HSE06 hybrid DFT run on BN (boron nitride) in P-6m2, P-6m2 symmetry prior to optimization finished: calculated E_gap = 5.70 eV [measured: optical gap 6.04 eV (deep-UV cryogenic micro-photoluminescence of the exciton)]
WC run on ordered In0.5Ga0.5N in P-6m2 finished: calculated E_gap = 0.00 eV [measured: In0.5Ga0.5N (alloy, wurtzite, P63mc): band gap 1.75 eV (film, 295 K, optical absorption)]
DFT-LDA run on PdCuIn in P3m1, fixed NiCuIn cell finished: calculated E_gap = 0.00 eV
DFT (PBE) run on ordered Cd0.5Zn0.5S in P-4m2, under biaxial strain of +1% in the (110) plane, other dimensions fixed finished: calculated E_gap = 1.28 eV
PBE0@PBE run on TlPO3 (thallium(I) metaphosphate) in P-421c, uniaxial strain ε = +1% along [001] finished: calculated E_gap = 5.18 eV
WC run on GeIn2Te4, sheet, -1.5% biaxial strain in its plane finished: calculated E_gap = 0.00 eV
DFT (PBEsol) run on RbLaSn2O6 in P4/mmm finished: calculated E_gap = 1.26 eV
HSE06@PBE run on Ca3SbN in Pm-3m, uniaxial strain ε = -1% along [110] finished: calculated E_gap = 1.28 eV
r²SCAN+rVV10 run on PtPdSi2 in Pmn21, uniaxial strain ε = +2.4% along [100] finished: calculated E_gap = 0.00 eV
r2SCAN meta-GGA run on Mn5FeSn2 in Amm2, at a pressure of 5 GPa finished: calculated E_gap = 0.00 eV
r²SCAN+D3(BJ) run on Se (elemental selenium) in P21/c finished: calculated E_gap = 1.49 eV [measured: band gap 1.74 eV (β)]
PW91 run on In2Si2O7 in Fd-3m, at 6 GPa finished: calculated E_gap = 2.21 eV